First-principles data

formula, symmetry, system, lab value, functional, remark, theoretical bandgap [eV]
β-GaSe, P63/mmc, +2.4% biaxial strain in the (0001) plane, unstrained GaSe (P63/mmc): band gap 2.0 eV, GW (G0W0@PBE), -, 1.1
NbPCl, "P-6m2, #187", at p = 6 GPa, -, PBE+D3(BJ), -, 0.0
MgCdSiGeO6, "R3, #146", -, -, HSE06@PBE, -, 4.5
Au2AsPO8, "C2, #5", -, -, PBE0@PBE, -, 4.2
SnGe9Si6, "P3m1, #156", -, -, GFN1-xTB (tight binding), doubtful: so small a gap may close between the k-points, 0.0
NaC, "I41/acd, #142", -, -, DFT (PBEsol), -, 3.3
In2GaSb3, "Imm2, #44", -, -, r2SCAN meta-GGA, doubtful: so small a gap may close between the k-points, 0.1
W3Ge2Si4, Cm, at 2 GPa, -, DFT-LDA, -, 0.0
GeSi5, "C2/m, #12", uniaxial strain ε = +1% along [010], -, HSE06 hybrid DFT, -, 1.1
KLiTe, P4/nmm, "+2% biaxial strain in the (001) plane, other dimensions held", -, HSE03, -, 2.9
Sb2GaP2As, "Cm, #8", -, -, PBE+D3(BJ), -, 0.3
BaPbLaPO6, "F-43m, #216", "+3% (001) biaxial strain, out-of-plane dimension fixed", -, HSE06@PBE, -, 4.2